First-principles data

| Crystal | Space group | System | Functional | Remark | Magnetic moment per atom [μ_B/atom] | measured |
|---|---|---|---|---|---|---|
| U2SbAsSe2 | P21/m | 2 + 2 superlattice | HSE06 | - | 0.9 | - |
| Ba2Mg4CoPt | #38 | 1 + 1 superlattice | PBEsol | - | 0.0 | - |
| MnCu2Ag2ZnAl2 | #99 | 1 + 1 superlattice | PBEsol+SOC | - | 0.4 | - |
| CoIrAl2 | #123 | 3 + 3 superlattice | HSE06 | - | 0.1 | - |
| CeAgOS | #129 | - | PBEsol | - | 0.2 | - |
| SmInTeSe | #160 | 1 + 1 superlattice | PBEsol | - | 1.4 | - |
| MnCu5 | #38 | - | r2SCAN+rVV10 | not the ground state | 0.7 | - |
| GdInAl2 | P4/mmm | - | optB88-vdW+U | - | 1.8 | - |
| MnCoSi | #194 | - | HSE06 | - | 1.5 | - |
| DyCuOTe | #129 | - | r2SCAN+SOC | - | 1.2 | - |
| MnMoIr6 | #187 | 1 + 1 superlattice | TM | - | 0.3 | - |
| Mg2CoCd3 | R-3m | - | PBEsol | - | 0.1 | - |
| Rh6FeIr | #164 | 2 + 2 superlattice | r2SCAN | - | 0.6 | - |
| NaTmSe2 | #166 | - | PBEsol | - | 0.5 | - |
| Mg2RuIrZn2 | #38 | 1 + 1 superlattice | r2SCAN | - | 0.1 | - |
| Ce2NiZn3 | Pmm2 | - | r2SCAN | - | 0.3 | - |
| HoCsS2 | R-3m | - | TASK | not the ground state | 1.0 | - |
| TiCo2Al2 | #160 | - | r2SCAN | - | 0.4 | - |
| Ni | Fm-3m | - | r2SCAN | - | 0.7 | saturation moment per atom 0.61 μB (fcc, 0 K) |
| XA-type Fe2CoSi | - | - | PBEsol | - | 1.2 | saturation moment per atom 1.3 μB (polycrystal, 1.8 K, SQUID magnetometry) |
| MgZrCo2Ni2 | P-4m2 | 2 + 2 superlattice | PBEsol | - | 0.2 | - |
| V6GaNi | #200 | 1 + 1 superlattice | PBEsol | - | 0.2 | - |
| Sc3Ru2Fe | P4/mmm | - | AM05 | - | 0.2 | - |
| Li2MnCl4 | #65 | - | WC | - | 0.7 | - |